Simulation summary

Within GGA-PBE, an antimony substitutional on niobium (Sb_Nb) (4-fold site) in orthorhombic Nb₈N₅ (Cmmm) (1 in 16) is found to have a lattice constant a of 6.274 Å, a lattice constant b of 8.648 Å, a lattice constant c of 6.262 Å, a mean distance from the doped site to its 4 nearest neighbours of 2.457 Å and a change in volume per atom of 2.460 %.
monoclinic ordered In₀.₅Ga₀.₅N (Cm) was studied in r²SCAN, where its theoretical band gap equals 0.7 eV. Experiment gives In0.5Ga0.5N (alloy, wurtzite, P63mc) a band gap of 1.75 eV (film, 295 K, optical absorption).
A neutral Sb interstitial in MnSb2Se4 (P-1) (28-atom cell, from the pure elements) was studied in rVV10 (remark: not the ground state; doubtful: the cell, or its vacuum, may be too small for this result), where its formation energy equals 1.7 eV.
A two-dimensional structure of BiSbSe₃ was studied in PBEsol+D3(BJ), where its electron affinity equals 5.1 eV.
A neutral bromine monovacancy (V_Br) in trigonal CaH₁₂O₆Br₂ (P321) (42-atom cell) was studied in GGA-PBEsol (remark: doubtful: the moment doesn't fit the electron count, so bands are partly filled on this k-mesh), where its net spin moment of the cell equals 0.853 μB and its largest spin moment on one atom equals 0.018 μB.
Within PET-OMat-S (machine-learned potential), monoclinic CoNiGeSi (P2₁) is found to have a volume of 12 Å³ per atom.
Within GGA-PBEsol, CsPbBrCl2 (P4/mmm) is found to have a volume of 37 Å³ per atom.
Within GGA-PBEsol, the (11-20) surface of KAsF6 (R-3) (7.4 Å film) is found to have a surface energy of 0.1 J/m².
Within GGA-PBEsol, monoclinic Ba₂LaSbO₆ (C2/m) is found to have a lattice constant a of 10.51 Å, a lattice constant b of 6.071 Å, a lattice constant c of 6.139 Å, a density of 6.548 g/cm³, a mean distance to the nearest neighbour of 2.188 Å and a β of the conventional cell of 125.2 °.
The (001) facet of Au (gold) (6.2 Å film) was studied in GGA-PBE, where its density of states within about 0.2 eV of the Fermi level equals 0.308 states/eV per atom.
Within GGA-PBE, a thin (100)-oriented layer of Mn₂Fe₃ (about 10 Å thick ({211} on the underlying cubic axes)) is found to have a theoretical band gap of 0.0 eV.
Within rev-vdW-DF2, a two-dimensional structure of monoclinic SnGeSSe (P2₁/m) (2 layers) is found to have a mean distance to the nearest neighbour of 2.555 Å, a height between the outermost atoms of 19.50 Å and a mean spacing of the layers of 11.28 Å.